NOBr [Pnma, #62] was studied in r²SCAN+D4, where its net spin moment equals 0.0 μB per atom.

Experimentally, ZnIn2S4 (phase not stated) has a band gap of 2.3 eV. Within DFT-HSE06, ZnIn2S4 [P3m1, #156] is found to have a calculated energy band gap of 1.1 eV.

Within DFT-r2SCAN, UPtAs [P3m1, #156] is found to have a net spin moment of 0.9 μB per atom.

Within r²SCAN+rVV10, K6Si2OS6 [P2_1/c, #14] is found to have an enthalpy of formation of -1.6 eV per atom.

When Ba2Mn3Sb2O2 (I4/mmm) is measured, the ordered moment is 3.56 μB (single crystal, for Mn, 6 K, single-crystal neutron diffraction). Ba2Mn3Sb2O2 [I4/mmm, #139] was studied in r²SCAN+rVV10, where its maximum local magnetic moment equals 4.07 μ_B, its μ_0M_s equals 0.00 T, its magnitude of the spin polarization at the Fermi level equals 0.0 % and its lowest energy among non-FM spin configurations, referenced to FM equals -242 meV per magnetic atom.

Ni12Fe11TiO32 [R3m, #160] was studied in derived from a Pourbaix diagram (r²SCAN+U, with tabulated energies of ions and oxides), where its max. ΔG_pbx per Ni atom (pH 14, 0.6 to 1.5 V) equals 0.23 eV.

LaSeS [P2_1/c, #14] was studied in DFT-r2SCAN, where its mean atomic volume equals 25 A^3/atom.

Rb2O [P4/nmm] was studied in DFT-HSE06, where its calculated energy band gap equals 2.8 eV.

Within r²SCAN+rVV10, Hf3Te2S4 [P-3m1, #164] is found to have a net spin moment of 0.0 μB per atom.

As measured, Pb3Mn5V2O16 (P-3m1) has a volume of 12.65 Å³/atom (diffraction). Pb3Mn5V2O16 [P-3m1, #164] was studied in r²SCAN+U, where its mean atomic volume equals 12 A^3/atom.

double perovskite K2NaAlH6 was studied in DFT-PBE, where its enthalpy of formation equals -0.2 eV per atom.

Sm2Au2Cd [P4/mbm, #127] was studied in DFT-r2SCAN, where its enthalpy of formation equals -0.8 eV per atom.